SrCoS2O8 (space group C2/m) by HISS → average volume per atom 13.1 Å^3/atom
Ga2Al2P2AsSb (space group Pmm2, #25) by vdW-DF3-opt1 → average volume per atom 23.0 Å^3/atom
B2PAs (space group Pmc21, #26), (001) biaxial strain, ε = -1.2% by PET-OMat-S (machine-learned potential) → average volume per atom 12.5 Å^3/atom
zinc cadmium aluminum bromide ZnCdAl2Br8 (space group P1, #1) by SevenNet-l3i5+D3(BJ) (machine-learned potential) → average volume per atom 30.7 Å^3/atom
hexagonal-diamond Ge (space group P63/mmc, #194), uniaxial [1-100] strain of -1% by rSCAN → average volume per atom 22.7 Å^3/atom [experiment: unstrained Ge (Fd-3m): volume = 22.63 Å³/atom (298 K, diffraction)]
intermetallic CoNi3Pt2 (space group P3m1, #156) by EAM (force field) → average volume per atom 12.4 Å^3/atom
manganese palladium platinum oxide MnPd2PtO6 (space group Cmmm, #65), (001) biaxial strain, ε = +1.5% by DFT-PBEsol → average volume per atom 11.1 Å^3/atom
copper mercury lead sulfide Cu2HgPbS4 (space group I-42m, #121) by vdW-DF-C09 → average volume per atom 22.3 Å^3/atom